Task: estimate the SCAN result for hexagonal ZrO.
Answer: density of states N(E) averaged over approximately E_F ± 0.2 eV 0.030 states/eV per atom

Task: estimate the TPSS result for delafossite ScCuO₂ in R3̄m, rhombohedral (+1.5% biaxial strain in the (0001) plane) (remark: doubtful).
Answer: harmonic average of the effective mass of holes over crystal directions 1.004 m0

Task: estimate the r²SCAN+rVV10 result for C₂₀H₁₄MnO₁₀ in P1̄, triclinic (remark: doubtful).
Answer: harmonic average of the effective mass of holes over crystal directions 8.153 m0

Task: estimate the LDA (VWN) result for PtNi₃ in I4/mmm, tetragonal (no spin).
Answer: calculated VBM–CBM gap 0.00 eV

Task: estimate the r²SCAN+D3(BJ) result for ordered CuAsSe₀.₅S₀.₅ in Pc, monoclinic.
Answer: average nearest-neighbor distance at the 4-coordinate Cu site 2.460 Å

Task: estimate the vdW-DF3-opt1 result for BS in Fmm2, orthorhombic (on the lattice of BSe).
Answer: calculated VBM–CBM gap 1.52 eV
Experimentally, unstrained BS (rhombohedral layered r-BS, R-3m) has a band gap of 3.1 eV (powder, 300 K, UV-visible absorption spectroscopy).

Task: estimate the HSEsol result for Gd2B3C2 in Cmmm (+1.5% uniaxial strain along [001]).
Answer: density of states N(E) averaged over approximately E_F ± 0.2 eV 0.218 states/eV per atom, near-E_F spin polarization 10.70 % and largest on-site spin moment 7.064 Bohr magnetons

Task: estimate the DFT-r2SCAN result for Na₂NbVS₄ in P6̄m2, hexagonal (remark: doubtful: the gap is so narrow that the bands may be inverted).
Answer: m_e* 0.86 m0

Task: estimate the MACE-MPA-0 (machine-learned potential) result for ordered Sc₀.₂In₀.₆Al₀.₂N in Imm2, orthorhombic (+1% biaxial strain in the (001) plane).
Answer: volume 14.6 Å³ per atom

Task: estimate the HSE06@PBE result for YTaO4 in P-4m2 (at 7.5 GPa).
Answer: calculated minimum vertical band gap 4.824 eV
As measured, YTaO4 (C2/c) at ambient pressure has an optical gap of 5.0 eV (single crystal, absorption edge from Tauc plots of polarized transmittance).

Q: What does DFT-PBEsol give for V₂Bi₅O₁₂ in C2/m, monoclinic (spins ferromagnetic)?
A: The formation energy from the elements is -1.66 eV atom⁻¹.

Q: What does DFT-HSE06 give for TaMo2Si2C5 in P3m1 (remark: doubtful: it includes the strain energy of another functional's geometry)?
A: The formation energy from the elements is 0.18 eV atom⁻¹.

Q: What does DFT-r2SCAN give for TaP in I41md (+1.6% uniaxial strain along [110], other dimensions held)?
A: The mean NN distance is 2.533 Å, the minimum first-shell distance around P is 2.533 Å and the maximum distance from P to its first-shell neighbors is 2.568 Å.

Task: estimate the DFT-r2SCAN result for nickeline (NiAs) in P63/mmc (+1.5% biaxial strain in the (0001) plane).
Answer: density of states N(E) averaged over approximately E_F ± 0.2 eV 0.539 states/eV per atom, mean Fermi velocity ⟨v_F⟩ 5.642 10⁵ m/s, strain energy per atom 5.148 meV per atom and avg. in-plane stress (+ = tension) 3.781 GPa

Q: What does DFT-PBEsol give for PbTeO₃ in P2₁/c, monoclinic?
A: The formation energy from the elements is -1.19 eV atom⁻¹.

Task: estimate the rVV10 result for CS₂ in Pbcn, orthorhombic.
Answer: volume 25.1 Å³ per atom

Task: estimate the OFR2 result for Au₆In in R3̄, rhombohedral (at 5 GPa).
Answer: calculated VBM–CBM gap 0.00 eV

Task: estimate the PET-OMat-S (machine-learned potential) result for Ti₇Ni₆ in R3̄m, rhombohedral.
Answer: wavenumber of the lowest-lying optical phonon at the Brillouin zone centre (negative if imaginary) 80.52 cm^-1

Q: What does PET-MAD-S 1.6 (machine-learned potential) give for Cs2MgSnSe4 in I-42m?
A: The elastic constant C44 is 10.22 GPa, the ν_H is 0.254, the polycrystalline longitudinal sound velocity is 2.892 km s⁻¹, the S-wave velocity of the polycrystalline material is 1.661 km s⁻¹ and the Debye temperature Θ_D from the average sound velocity is 170.5 K.

Task: estimate the DFT-HSE06 result for ordered Hf₀.₅Ti₀.₅GeO₄ in I4̄, tetragonal.
Answer: calculated minimum vertical band gap 4.343 eV and 50th-percentile optical transition energy 9.634 eV

Task: estimate the PBEsol+SOC result for Cs2MnBr4 in I4/mmm (remark: not the ground state).
Answer: magnetic moment 0.71 μB per atom

Q: What does DFT-r2SCAN give for MgV₂O₅ in Cmcm, orthorhombic (at 3 GPa)?
A: The magnetic moment is 0.25 μB per atom.

Q: What does DFT-PBEsol give for delta-TaN in Fm3̄m, cubic?
A: The mass density is 15.41 g cm⁻³, the mean NN distance is 2.190 Å, the lattice parameter a is 4.380 Å and the average nearest-neighbor distance at the 6-coordinate Ta site is 2.190 Å.
In the lab, TaN (Fm-3m) shows a density of 15.6 g/cm³ (δ, fcc) and a = 4.336 Å (δ, NaCl type, 298 K).

Q: What does optB88-vdW give for SnFBr in C2/m, monoclinic?
A: The m_e* is 0.59 m0.